Computed values

Compound	Symmetry	Case	Theory	Theoretical band-gap energy [eV]	experimental value
LiGeCl3	P6_3, #173	-	HSE06	3.98	-
AgHgSBr	Pmma, #51	-	HSE06	2.42	-
K2NiBr6	P2_1/c, #14	-	HSE06	2.50	-
CuCoO2 delafossite	-	-	PBE	0.49	-
CsSr2Cl5	Imm2, #44	-	HSE06	6.11	-
KRhSn2S6	P-31m, #162	-	HSE06	2.91	-
TlI	I41md	-	HSE06	2.86	TlI (Cmcm): band gap 2.8 eV
Ra2AcTaO6	R3, #146	-	r²SCANh	4.56	-
Ca5NiZn4	P-1, #2	-	r2SCAN	0.00	-
pyrite iron(II) disulfide	-	-	r2SCAN	0.91	-
Cs3Sn2I9	P3m1, #156	-	HSE06	0.22	-
Cs2BaW2O8	R-3m, #166	-	HSE06	6.51	-
ordered Cs0.5Li0.5Cl	P-4m2, #115	-	r²SCAN+rVV10	5.87	-
CsTlSn	P-43m, #215	-	r2SCAN	0.00	-
MgSn2F6	C2/c, #15	-	HSE06	4.98	-
AgReF6	R-3	-	r2SCAN	0.26	-
KNaNiH6	F-43m, #216	-	PBE	3.23	-
Hf3CoRh2As3	P3m1, #156	-	HSE06	1.31	-
silver aluminium sulfide (AgAlS2)	Pmn2_1, #31	-	HSE06	1.43	AgAlS2 (I-42d): band gap 3.13 eV (single crystal, room-temperature gap)
KMgH3	Pm-3m	-	DD-r²SCANH	5.07	-
LiBeN	Pnma, #62	-	HSE06	2.88	-
YZnPSe	P63mc	-	r²SCAN+rVV10	1.15	-
potassium permanganate (KMnO4)	I4_1/a, #88	spin-unpolarized	PBE	1.93	-
cobalt monohydride (CoH)	P6_3/mmc, #194	-	PBE	0.00	-
NiAlO2	R-3m, #166	-	r2SCAN	0.00	-
CoPS	P21/c	-	HSE06	1.32	CoPS (pyrite-type derivative, tetragonal): band gap 0.4 eV (298 K)
BaCuScTe3	Cmcm, #63	-	HSE06	0.92	-
BaMg5Sb4	R3m, #160	-	HSEsol	0.63	-
KLa2CuS6	C2/c, #15	-	HSE06	2.35	band gap 2.4 eV (powder, 295 K, diffuse reflectance)
Tl2Si(BO3)2	R-3m	-	r2SCAN	3.02	-
huntite (CaMg3(CO3)4)	-	-	HSE06	7.03	-
ordered CsIn0.5Ga0.5Br3	Fm-3m, #225	-	HSE06	0.60	-